Calculated properties

potassium bismuth sulfide (KBiS₂) (space group R3̄m) by DFT (PBE) => lattice parameter a 4.157 Å, c 22.35 Å, ρ 4.650 g/cc, avg. NN distance rNN 2.959 Å; vs experiment: a = 4.12, c = 22.09 Å (single crystal, single-crystal X-ray diffraction)
barium ferromolybdate (Ba₂FeMoO₆) (space group P4/mmm) by DFT (PBEsol) => lattice parameter a 3.964 Å, c 8.253 Å, ρ 6.689 g/cc, avg. NN distance rNN 2.110 Å
Mn₂ScYO₆ (space group P3̄m1) by DFT (PBEsol) => lattice parameter a 3.454 Å, c 11.22 Å, ρ 4.864 g/cc, avg. NN distance rNN 1.959 Å
MgPb2S2Se (space group Imm2), +0.5% biaxial strain in the (100) plane by DFT (PBE) => lattice parameter a 4.032 Å, unit-cell edge length b 5.994 Å, c 12.57 Å, ρ 6.358 g/cc, avg. NN distance rNN 2.779 Å, distance from lead to the closest atom in its first coordination shell 2.879 Å
TiMoCN (space group R3m) by DFT (r2SCAN) => lattice parameter a 3.035 Å, c 15.09 Å, ρ 7.025 g/cc, avg. NN distance rNN 2.124 Å
Pt₂SrBaAs₂ (space group P3̄m1), uniaxial strain ε = -1% along [112̄0] by DFT (PBEsol) => lattice parameter a 4.277 Å, c 9.265 Å, ρ 8.723 g/cc, avg. NN distance rNN 2.756 Å, distance from platinum to the closest atom in its first coordination shell 2.457 Å, distance from Pt to its farthest first-shell neighbor 2.466 Å
α-stannous oxide (space group P4/nmm), -2.4% (001) biaxial strain by PBE+D3(BJ) => lattice parameter a 3.746 Å, c 4.815 Å, ρ 6.622 g/cc, avg. NN distance rNN 2.221 Å, distance from oxygen to the closest atom in its first coordination shell 2.221 Å, distance from O to its farthest first-shell neighbor 2.221 Å; vs experiment: unstrained SnO (tetragonal, P4/nmm): a = 3.802, c = 4.836 Å, density = 6.45 g/cm³ (298 K)
TaScSbP (space group P6̄m2), uniaxial strain ε = +1.2% along [0001] by DFT (PBEsol) => lattice parameter a 3.706 Å, c 26.37 Å, ρ 8.017 g/cc, avg. NN distance rNN 2.609 Å, distance from scandium to the closest atom in its first coordination shell 2.582 Å, distance from Sc to its farthest first-shell neighbor 2.586 Å
SnSi₄Ge₅ (space group I4̄m2) by DFT (PBEsol) => lattice parameter a 3.994 Å, c 28.26 Å, ρ 4.378 g/cc, avg. NN distance rNN 2.429 Å, distance from tin to the closest atom in its first coordination shell 2.582 Å, distance from Sn to its farthest first-shell neighbor 2.582 Å
Al₂Ga₆OsEu₂ (space group P4/mmm) by PBE+U => lattice parameter a 4.421 Å, c 11.35 Å
CuAlO2 (space group I4mm), at 8 GPa by r2SCAN+D3(BJ) => lattice parameter a 3.675 Å, c 6.575 Å, ρ 4.581 g/cc, avg. NN distance rNN 1.881 Å; vs experiment: CuAlO2 (rhombohedral, R-3m) at ambient pressure: density = 5.104 g/cm³ (X-ray)
AlGa₅N₆ (space group P3m1) by DFT (PBEsol) => lattice parameter a 3.171 Å, c 15.47 Å, ρ 5.667 g/cc, avg. NN distance rNN 1.931 Å, distance from aluminum to the closest atom in its first coordination shell 1.895 Å, distance from Al to its farthest first-shell neighbor 1.918 Å